{"compound": "Ag2GeS3", "space_group": "Cc", "system": "-1% biaxial strain in the (010) plane", "method": "HSE06 hybrid DFT", "remark": "without LO-TO splitting", "maximum zone-center phonon frequency (no LO-TO splitting) [cm^-1]": 429}
{"compound": "Ni7Al", "space_group": "I4/mmm", "method": "BLYP", "net spin moment [μB per atom]": 0.31}
{"compound": "NaCl-type SrO", "system": "at p = 12 GPa", "method": "DFT (PBEsol)", "lattice parameter a [Å]": 4.963, "ρ_calc [g/cm3]": 5.629, "avg. NN distance rNN [Å]": 2.482, "minimum distance from Sr to its nearest neighbors [Å]": 2.482, "longest Sr–neighbour distance in the first coordination sphere [Å]": 2.482, "relative change in volume ΔV/V0 [%]": -9.648, "experiment": "SrO (rock salt, Fm-3m) at ambient pressure: density 4.99 g/cm³ (300 K, X-ray density); SrO (rocksalt, Fm-3m) at ambient pressure: a = 5.16 Å (298 K)"}
{"compound": "BeZn3Te4", "space_group": "P3m1", "method": "AM05", "computed Eg (direct) [eV]": 1.527}
{"compound": "GeC7", "space_group": "P-43m", "method": "RPA@r²SCAN", "formation energy [eV per atom]": 0.68}
{"compound": "ZrTi3C4", "space_group": "Cmmm", "method": "SOGGA", "DOS near EF (about ±0.2 eV) [states/eV per atom]": 0.155}
{"compound": "α-cristobalite SiO2", "space_group": "P4_12_12", "method": "HSE06 hybrid DFT", "computed bandgap energy [eV]": 7.51, "experiment": "SiO2 (amorphous, fused silica): band gap 9.0 eV (298 K)"}
{"compound": "Nb4N5", "space_group": "I4/m", "system": "ε = +1.5% along [100], all other strain components zero", "method": "r2SCAN meta-GGA", "remark": "without LO-TO splitting", "maximum zone-center phonon frequency (no LO-TO splitting) [cm^-1]": 648}
{"compound": "SrGeF", "space_group": "R-3m", "method": "r2SCAN meta-GGA", "volume per atom [Å³/atom]": 20.8}
{"compound": "ordered In0.6Ga0.4As0.8Sb0.2", "space_group": "R3m", "system": "(0001) biaxial strain, ε = +2%", "method": "r2SCAN meta-GGA", "total energy per atom referenced to zero strain [meV per atom]": 7.915, "average in-plane stress (tensile positive) [GPa]": 2.230}
{"compound": "Ga2Se2Te", "space_group": "I4_1md", "method": "DFT (PBEsol)", "average high-frequency dielectric constant": 7.352, "long-wavelength index of refraction (isotropic average)": 2.712, "signed birefringence (nε − nω)": -0.118}
{"compound": "Nb4WCr", "space_group": "P4/mmm", "method": "DFT (PBEsol)", "volume per atom [Å³/atom]": 16.1}
{"compound": "SrLaAuS3", "space_group": "Cmcm", "method": "r2SCAN meta-GGA", "computed bandgap energy [eV]": 1.97}
{"compound": "coloradoite (HgTe)", "method": "r2SCAN meta-GGA", "remark": "without LO-TO splitting", "maximum zone-center phonon frequency (no LO-TO splitting) [cm^-1]": 100, "experiment": "HgTe (zinc blende, F-43m): highest zone-centre phonon 116 cm⁻¹ (film, 1.5 K, resonant Raman scattering)"}
{"compound": "V2O5", "space_group": "P-1", "system": "ε = +2% along [100], all other strain components zero", "method": "DD-r²SCANH", "computed Eg (direct) [eV]": 3.962, "experiment": "unstrained V2O5 (Pmmn): smallest direct gap 2.3 eV (powder, diffuse reflectance)"}
{"compound": "PdNi2Al", "space_group": "P4/mmm", "system": "at 2.5 GPa", "method": "HSE06 hybrid DFT", "volume per atom [Å³/atom]": 12.5}
{"compound": "RuCo2NiSi8", "space_group": "P4/mmm", "system": "(001) biaxial strain, ε = +3%", "method": "PET-OMat-S (machine-learned potential)", "volume per atom [Å³/atom]": 13.9}
{"compound": "ordered RhAsSe0.25S0.75", "space_group": "Cm", "method": "MACE-MPA-0+D3(BJ) (machine-learned potential)", "transverse sound velocity vt of the polycrystalline aggregate [km s⁻¹]": 3.320, "Debye temperature from elastic wave velocities [K]": 428.3}
{"compound": "SrAuLiSi2", "space_group": "I-4m2", "method": "DFT (PBEsol)", "formation energy [eV per atom]": -0.54}
{"compound": "Sc3C", "space_group": "P6_3/mcm", "system": "at the lattice parameters of Sc3O", "method": "DFT-LDA", "DOS near EF (about ±0.2 eV) [states/eV per atom]": 1.528}
{"compound": "Cs2RbK3TeS2Se3", "space_group": "P1", "method": "r2SCAN meta-GGA", "formation energy [eV per atom]": -1.10}
{"compound": "YVS4", "space_group": "I4_1/amd", "method": "r2SCAN meta-GGA", "reciprocal of the direction-averaged inverse hole effective mass [mₑ]": 1.165}
{"compound": "RbKAuAs", "space_group": "Amm2", "method": "DFT (PBEsol)", "lowest zone-center optical phonon frequency (negative if imaginary) [cm^-1]": 42.42}
{"compound": "TaNi6Sn", "space_group": "P4/mmm", "method": "DFT (PBEsol)", "C33 [GPa]": 295.4, "C44 [GPa]": 111.5, "Poisson's ratio (Voigt–Reuss–Hill average)": 0.306, "polycrystalline longitudinal elastic wave velocity vl [km s⁻¹]": 5.519, "transverse sound velocity vt of the polycrystalline aggregate [km s⁻¹]": 2.918, "Debye temperature from elastic wave velocities [K]": 422.2}
{"compound": "InAlTe3", "space_group": "P2_1/m", "system": "strained +3.6% in shear between [010] and [001]", "method": "HSE06+D3", "computed bandgap energy [eV]": 1.12}
{"compound": "Ti3W3Au2", "space_group": "R32", "method": "HSE06 hybrid DFT", "DOS near EF (about ±0.2 eV) [states/eV per atom]": 0.640}
{"compound": "AgGaSnO4", "space_group": "I-4", "method": "vdW-DF3-opt1", "volume per atom [Å³/atom]": 16.0}
{"compound": "CaPb3Te2Br4", "space_group": "Pm", "method": "rVV10", "remark": "doubtful", "reciprocal of the direction-averaged inverse hole effective mass [mₑ]": 2.324}
{"compound": "Ti6PtAu", "space_group": "Pm-3", "system": "at the lattice parameters of Ti6PtIn", "method": "DFT-LDA", "DOS near EF (about ±0.2 eV) [states/eV per atom]": 1.249}
{"compound": "PtCd3", "space_group": "Pmmm", "system": "at the lattice parameters of PtAu3", "method": "r2SCAN meta-GGA", "DOS near EF (about ±0.2 eV) [states/eV per atom]": 0.263, "mean Fermi velocity ⟨vF⟩ [10⁵ m/s]": 11.21, "direction-averaged ωp [eV]": 7.889, "⟨ρλ⟩ (orientational average) [10⁻¹⁶ Ω m²]": 10.20}
{"compound": "Zn3S2Te", "space_group": "Imm2", "method": "DFT (PBEsol)", "bulk modulus B [GPa]": 67}
{"compound": "ordered In0.4Sc0.6N", "space_group": "C2/m", "method": "HSE06 hybrid DFT", "volume per atom [Å³/atom]": 11.8}